* Ge5Si11 [No. 8], neutral Ge vacancy defect (Vac_Ge) (site 4 of 5), 32-atom simulation cell, Ge-rich chemical potentials: r2SCAN meta-GGA (remark: doubtful: a label or description may not fit the structure that was computed) ΔE_f 3.1 eV
* Zr3N2 [No. 12], substitutional Hf on the Zr site (Hf_Zr) (site 1 of 2), site fraction 1/21: r2SCAN meta-GGA density of states N(E) averaged over approximately E_F ± 0.4 eV 0.422 states/eV per atom
* ThSi2-type YSi2 [I41/amd], Ta substituting for Y, 25% Ta: r2SCAN+SOC density of states N(E) averaged over approximately E_F ± 0.4 eV 0.345 states/eV per atom
* Ru9Ir [No. 187], substitutional Au on the Ru site (Au_Ru) (site 3 of 5), 2.78% Au doping: DFT-LDA (remark: doubtful: the average over energy may be far from the value at the Fermi level itself, and can even change the other way) density of states N(E) averaged over approximately E_F ± 0.4 eV 0.869 states/eV per atom
* Eu2Se3S [Imm2]: DFT (PBEsol) net spin moment 2.0 μ_B/atom
* BPSe4 [No. 82], neutral antisite Se on the B sublattice (Se_B), relative to the pure elements, supercell of 30 atoms: DFT (PBEsol) ΔE_f 2.4 eV
* LiLa2FeO6 [R-3], Pt substituting for Fe, 1 in 4: r2SCAN+rVV10 (remark: not the ground state) substitution energy 3.5 eV
* TiSn4Se10 [No. 12]: DFT-LDA density of states N(E) averaged over approximately E_F ± 0.4 eV 0.269 states/eV per atom
* Mg5Zn2In [No. 69], substitutional Au on the In site (Au_In), site fraction 1/4: r2SCAN meta-GGA density of states N(E) averaged over approximately E_F ± 0.4 eV 0.335 states/eV per atom
* alpha-CuInSe2, substitutional Pb on the Cu site (Pb_Cu), site fraction 1/8: r2SCAN meta-GGA cell parameter a 5.897 Å, unit cell dimension c 11.89 Å, average distance from the impurity site to the 4 nearest atoms 2.907 Å, change in average atomic volume 5.125 %
* Sr2MnRh4Sb3 [No. 115]: r2SCAN meta-GGA (remark: not the ground state) density of states N(E) averaged over approximately E_F ± 0.4 eV 0.598 states/eV per atom, spin polarization around the Fermi energy -3.18 %, highest spin magnetic moment among all atomic sites 4.202 Bohr magnetons
* InAl3PAs3 [No. 156], neutral As vacancy defect (Vac_As) (site 1 of 6), relative to the pure elements, supercell of 48 atoms: DFT (PBEsol) (remark: doubtful) ΔE_f 3.2 eV
* In5Ga3Te4Se4 [Cm], sheet, 2 layers: r2SCAN+D3(BJ) avg. NN distance r_NN 2.631 Å, out-of-plane distance between the outermost atoms 9.847 Å, mean interlayer d-spacing 5.493 Å
* Y3PBi2 [No. 164]: DFT (PBEsol) density of states N(E) averaged over approximately E_F ± 0.4 eV 0.245 states/eV per atom
* VPt3S4Se4, 2D sheet: HLE17 highest spin magnetic moment among all atomic sites 1.802 Bohr magnetons
* HfS3 [No. 11], substitutional Bi on the Hf site (Bi_Hf), site fraction 1/8: DD-r2SCANH theoretical largest spacing between adjacent energy levels near the Fermi level 1.379 eV, total magnetic moment per cell 0.999 Bohr magnetons, highest spin magnetic moment among all atomic sites 0.153 Bohr magnetons; vs experiment: undoped HfS3 (ZrSe3 type, P21/m): optical gap 2.8 eV (optical absorption)
* LuMn2C2 [No. 70]: HSE12s theoretical VBM–CBM gap 0.0 eV
* Ge7Si4C [No. 8], neutral Ge vacancy defect (Vac_Ge) (site 4 of 7), 36-atom simulation cell: r2SCAN meta-GGA maximum displacement of a host atom from its unrelaxed position 0.582 Å
* SrCaSi [F-43m]: HSE06 hybrid DFT E_form -0.4 eV/atom
* MgZrPt2 [No. 63]: BEEF-vdW volume 18 Å³ per atom
* YCuO3 [No. 62], neutral O vacancy defect (Vac_O) (next to 1 Cu), 40-atom simulation cell: HSE06 hybrid DFT (remark: doubtful: a hybrid seldom loses a moment, so this one has probably kept a false state from its start) theoretical largest spacing between adjacent energy levels near the Fermi level 0.745 eV, theoretical HOMO-LUMO gap 0.745 eV, total magnetic moment per cell 0.000 Bohr magnetons, highest spin magnetic moment among all atomic sites 0.645 Bohr magnetons
* CuInTeS [No. 1]: r2SCAN meta-GGA bulk modulus B 58 GPa
* Pb6SnSe7 [No. 12], neutral antisite Pb on the Se sublattice (Pb_Se) (site 2 of 4), 42-atom simulation cell: vdW-DF2 theoretical HOMO-LUMO gap 0.000 eV
* Ta5Mn4Fe [No. 123]: PET-OMat-S (machine-learned potential) bulk modulus B 224 GPa
* GaAl7Sb8 [No. 156], substitutional Sn on the Al site (Sn_Al) (site 3 of 7), site fraction 1/21: PET-OMat-S (machine-learned potential) substitution energy 0.7 eV
* FePd3 [No. 139], substitutional Ni on the Fe site (Ni_Fe), site fraction 1/8: MACE-MPA-0 (machine-learned potential) substitution energy 0.5 eV
* V2Zn3HgGa2 [No. 69]: PET-OMat-S (machine-learned potential) E_form 0.0 eV/atom
* Li3TaO4 [No. 31]: r2SCAN meta-GGA volume 11 Å³ per atom; vs experiment: Li3TaO4 (C2/c): volume 9.39 Å³/atom (diffraction)
* In2Te [P-3m1]: r2SCAN meta-GGA density of states N(E) averaged over approximately E_F ± 0.4 eV 0.293 states/eV per atom
* ScZrIn [No. 194]: vdW-DF2 (remark: doubtful: the cells may differ in a second way, such as a distortion that only some of them made, so their differences needn't come from the stated change) density of states N(E) averaged over approximately E_F ± 0.2 eV 1.451 states/eV per atom
* CuSe2 [No. 194]: SCAN+rVV10 density of states N(E) averaged over approximately E_F ± 0.2 eV 0.510 states/eV per atom
* NbCo5PtAl [No. 38]: DFT (PBEsol) net spin moment 0.5 μ_B/atom